First-principles data

formula, symmetry, system, functional, remark, static k value, experiment
orthorhombic ordered Ge0.5Si0.5O2, "Cmmm, no. 65", +1.5% shear strain between [001] and [010], r2SCAN meta-GGA, -, 11.8, -
wurtzite AlSb, P63mc, -, DFT (PBEsol), doubtful, 13.0, AlSb (F-43m): static permittivity 11.5
zinc-blende GaN, "F-43m, no. 216", "+3% biaxial strain in the (001) plane, other dimensions held", r2SCAN meta-GGA, -, 11.0, "unstrained GaN (zincblende, F-43m): static permittivity 9.3"
rhombohedral KAsF6, R-3, -3% uniaxial strain along [11-20], DFT (PBE), -, 6.6, -
trigonal Se, "P3_121, no. 152", +2% uniaxial strain along [11-20], PBE+D3(BJ), doubtful: it relaxed to a cell whose proportions differ from the given one's by over 8%, 24.2, "unstrained Se (trigonal, P3121): static permittivity 8.5"
KAlSiO4, P31c, -2% biaxial strain in the (0001) plane, DFT (PBEsol), -, 6.0, -
stibiocolumbite (SbNbO4), -, -0.5% biaxial strain in the (001) plane, r2SCAN meta-GGA, -, 63.6, -
LiBr, P63/mmc, -3% biaxial strain in the (10-10) plane, DFT (PBE), -, 11.9, unstrained LiBr (Fm-3m): static permittivity 13.25 (tabulated)
zinc-blende CdS, -, -, DFT (PBEsol), doubtful, 9.9, "CdS (P63mc): static permittivity 9.02 (300 K, for shear acoustic mode)"
CLYC (Cs2LiYCl6), -, -, DFT (PBE), -, 14.0, -
CuAu-ordered Ga0.5Al0.5As, "P-4m2, no. 115", -, DFT (PBE), doubtful, 14.1, -
hexagonal Sc2O3, "P6/mmm, no. 191", -, DFT (PBE), -, 14.7, Sc2O3 (Ia-3): static permittivity 14
SrTiO3, R3m, -, DFT (PBE), -, 116.6, "SrTiO3 (cubic, Pm-3m): static permittivity 300"
cubic Ca3PCl3, -, +1.2% shear strain between [110] and [001], DFT (PBEsol), -, 10.4, -
cubic Hf3N4, "I-43d, no. 220", -, DFT (PBEsol), -, 14.6, "Hf3N4 (amorphous): static permittivity 30 (film, grown by atomic layer deposition)"
orthorhombic CsAuTe, "Pmma, no. 51", -2.4% biaxial strain in the (001) plane, DFT (PBEsol), doubtful, 10.3, -
8H-ZnS, P63mc, -3% biaxial strain in the (0001) plane, DFT (PBEsol), -, 8.6, "unstrained ZnS (F-43m): static permittivity 8.9 (300 K, oscillator fit to infrared reflectivity)"
trigonal BaAlGeH, "P3m1, no. 156", -, DFT (PBEsol), doubtful, 20.4, -
orthorhombic Hf2SnGeO8, "Cmm2, no. 35", -, DFT (PBEsol), -, 21.3, -
orthorhombic ZrO2, "Pca2_1, no. 29", +1% biaxial strain in the (100) plane, DFT (PBE), -, 30.4, unstrained ZrO2 (phase not stated): static permittivity 25
cubic BN, "F-43m, no. 216", +3% biaxial strain in the (111) plane, DFT (PBEsol), -, 7.3, "unstrained BN (zincblende, F-43m): static permittivity 7.1"
GaAl2N3, P-3m1, -, DFT (PBEsol), -, 25.3, -
Sc4AlGaN6, C2/m, +1.6% biaxial strain in the (001) plane, DFT (PBEsol), -, 142.8, -
TiSiC2, P3m1, +1% uniaxial strain along [0001], DFT (PBEsol), doubtful, 23.4, -
InGaS2, P-6m2, at 2 GPa, PBE+D3(BJ), doubtful, 9.8, -
orthorhombic Li2TaNbO6, "Pmm2, no. 25", -, DFT (PBE), -, 35.3, -
rorisite (CaFCl), P4/nmm, at 10 GPa, DFT (PBEsol), -, 7.6, -
ScAlGa2N4, R3m, -, DFT (PBE), -, 52.4, -
YBi2O4Cl, P4/mmm, -, DFT (PBE), -, 29.4, -
cubic HfSiO4, "F-43m, no. 216", +1% biaxial strain in the (111) plane, DFT (PBE), -, 3.9, "unstrained HfSiO4 (I41/amd): static permittivity 9.71 (powder, LCR meter at 1 MHz)"
BC2N, Pmm2, -0.75% biaxial strain in the (100) plane, DFT (PBE), -, 6.9, -
zinc-blende InP, F-43m, -, DFT (PBEsol), doubtful, 15.3, "static permittivity 12.6 (zincblende, 300 K)"